Calculated properties

Crystal  Space group  System  Method  Remark  c-axis component of the lattice thermal conductivity tensor at 300 K [W/(m·K)]  expt.
AlPbO<sub>3</sub>  No. 162  -  r2SCAN  doubtful  7.257  -
1T-SnSe2  P-3m1  -  rVV10  doubtful  1.044  thermal conductivity 0.9 W/(m K) (single crystal, along c, 300 K, laser flash)
hexagonal BN  -  under 4 GPa  r2SCAN+rVV10  doubtful  21.63  BN (hexagonal (α-BN), P63/mmc) at ambient pressure: thermal conductivity 2.9 W/(m K) (along c)
CaBr<sub>2</sub>  No. 166  -  rev-vdW-DF2  doubtful: two programs disagree under rev-vdW-DF2  0.948  -
BeCd<sub>3</sub>S<sub>4</sub>  No. 121  -  PBEsol  doubtful  6.559  -
MgHg<sub>2</sub>STe<sub>2</sub>  No. 156  -  r2SCAN  doubtful: two programs disagree under PBEsol  0.434  -
ZnAlAsSe  No. 160  -  PBEsol  doubtful  15.56  -
NaIO<sub>3</sub>  No. 173  -  r2SCAN  doubtful: two programs disagree under PBEsol  1.602  -